{"compound": "BN", "system": "2D sheet, in-plane strain: +0.8%, biaxial", "method": "GFN1-xTB (tight binding)", "E_strain [meV atom⁻¹]": 3.887, "average in-plane stress (tensile positive) [N/m]": 2.813}
{"compound": "Ta4TiN5", "space_group": "P-6m2", "method": "r2SCAN", "computed band gap Eg [eV]": 0.0}
{"compound": "Na3NbSe4", "space_group": "I-43m", "method": "PBE", "remark": "doubtful", "relative permittivity εr (electronic contribution, averaged over directions)": 6.215, "zero-frequency electronic refractive index (directional average)": 2.493}
{"compound": "Ta7Ni6C8", "space_group": "P6/m", "method": "PBE", "mean atomic volume [A^3/atom]": 11}
{"compound": "Li2PbHfSe4", "space_group": "Pmm2", "system": "pressure: 1 GPa", "method": "LDA", "computed band gap Eg [eV]": 0.3}
{"compound": "LiMg2", "space_group": "P-62m", "method": "WC", "density of states within about 0.2 eV of the Fermi energy [states/eV per atom]": 0.418}
{"compound": "Co3Nb4O13", "space_group": "R3m", "method": "r2SCAN", "maximum site-projected spin moment [μ_B]": 2.620}
{"compound": "C54 TiSi2", "space_group": "Fddd", "system": "at 16 GPa", "method": "PBE", "mean atomic volume [A^3/atom]": 13, "experiment": "TiSi2 (Fddd) at ambient pressure: volume = 14.14 Å³/atom (diffraction)"}